Calculated properties

As measured, VMn2Al (Fm-3m) has a saturation moment per atom of 0.455 μB (L2_1). We ran DFT-LDA on full-Heusler VMn2Al (remark: doubtful) and found that its magnetic moment is 0.49 μB per atom. When Cu3Co3O8 (space group R-3m) is calculated with GGA-PBEsol, the magnetic moment is 0.25 μB per atom. When SrGd2Si2Se8 (space group Cc) is calculated with PBE+U, the magnetic moment is 0.00 μB per atom. We ran GGA-PBE on Fe2Co2MnNi (space group P4/mmm) and found that its magnetic moment is 2.19 μB per atom. When Fe3SSe2 (space group P-6m2) is calculated with DFT-LDA, the magnetic moment is 1.15 μB per atom. In experiments on unstrained CeAlGe (I41md), the saturation moment per atom is 0.2667 μB (in a saturating field, along a, 1.8 K, vibrating-sample magnetometry at 140 kOe). When CeAlGe (space group I4_1md) (-3% uniaxial strain along [100]) is calculated with GGA-PBEsol, the magnetic moment is 0.29 μB per atom. In experiments on unstrained Co0.75Mn0.25 (alloy, Fm-3m), the saturation moment per atom is 0.5 μB (magnetisation). We ran GGA-PBEsol on MnCo3 (space group P4/mmm) (+2% biaxial strain in the (001) plane) and found that its magnetic moment is 2.09 μB per atom. We ran GGA-PBE on MnRu3 (space group Cmmm) (on the lattice of MnFe3) and found that its magnetic moment is 0.38 μB per atom.